{"formula": "RhSbF8", "sg": "C2/m", "xc": "r2SCAN+rVV10", "average volume per atom [Å³/atom]": 12}
{"formula": "SmNbO4", "sg": "C2/c", "xc": "r2SCAN", "average volume per atom [Å³/atom]": 13}
{"formula": "FeSb2", "sg": "Pnnm", "measured": "volume = 20.94 Å³/atom (diffraction)", "xc": "r2SCAN", "average volume per atom [Å³/atom]": 21}
{"formula": "BaAgSb", "sg": "P63/mmc", "measured": "volume = 30.99 Å³/atom (diffraction)", "xc": "r2SCAN", "average volume per atom [Å³/atom]": 32}
{"formula": "TiMoS", "sg": "P4/nmm", "xc": "r2SCAN", "average volume per atom [Å³/atom]": 16}
{"formula": "NbCu2P2", "sg": "P-3m1", "xc": "LDA", "average volume per atom [Å³/atom]": 14}
{"formula": "3R-AgCoO2", "xc": "r2SCAN", "average volume per atom [Å³/atom]": 11}
{"formula": "TlCoS2", "sg": "R-3m", "xc": "r2SCAN+rVV10", "average volume per atom [Å³/atom]": 18}
{"formula": "BaSiP2", "sg": "I-42d", "xc": "r2SCAN", "average volume per atom [Å³/atom]": 25}
{"formula": "Mg2Ir", "sg": "Pnma", "xc": "r2SCAN", "average volume per atom [Å³/atom]": 16}
{"formula": "BaSbF5", "sg": "Pbcm", "measured": "volume = 17.44 Å³/atom (diffraction)", "xc": "r2SCAN+rVV10", "average volume per atom [Å³/atom]": 17}
{"formula": "La3Ni3In3H", "sg": "P3", "case": "spin-paired calculation", "xc": "r2SCAN", "average volume per atom [Å³/atom]": 20}
{"formula": "Hf8N9", "sg": "R-3m", "xc": "r2SCAN", "average volume per atom [Å³/atom]": 12}
{"formula": "ThPtGe2Si", "sg": "I4mm", "xc": "r2SCAN+rVV10", "average volume per atom [Å³/atom]": 19}
{"formula": "monoclinic Gd2O3", "sg": "C2/m", "measured": "Gd2O3 (Ia-3): volume = 15.70 Å³/atom (diffraction)", "xc": "r2SCAN", "average volume per atom [Å³/atom]": 14}
{"formula": "KLaO2", "sg": "R-3m", "measured": "volume = 18.49 Å³/atom (diffraction)", "xc": "r2SCAN", "average volume per atom [Å³/atom]": 19}
{"formula": "AcCu3Zn2", "sg": "P6/mmm", "xc": "r2SCAN", "average volume per atom [Å³/atom]": 17}
{"formula": "VNi2Pt7", "sg": "Pm", "xc": "r2SCAN", "average volume per atom [Å³/atom]": 14}
{"formula": "ZnIn2Ga2O7", "sg": "P63mc", "xc": "r2SCAN", "average volume per atom [Å³/atom]": 12}
{"formula": "α-Ga2O3", "sg": "R-3c", "measured": "Ga2O3 (C2/m): volume = 10.44 Å³/atom (273 K, diffraction)", "xc": "r2SCAN", "average volume per atom [Å³/atom]": 10}
{"formula": "MgZnO2", "sg": "I41/amd", "xc": "r2SCAN", "average volume per atom [Å³/atom]": 9}
{"formula": "Lu2MgNiCd", "sg": "P4mm", "xc": "r2SCAN", "average volume per atom [Å³/atom]": 21}
{"formula": "ZnInAlO4", "sg": "P2/m", "xc": "r2SCAN", "average volume per atom [Å³/atom]": 11}
{"formula": "K2SbF5", "sg": "Cmcm", "measured": "volume = 17.31 Å³/atom (diffraction)", "xc": "r2SCAN", "average volume per atom [Å³/atom]": 17}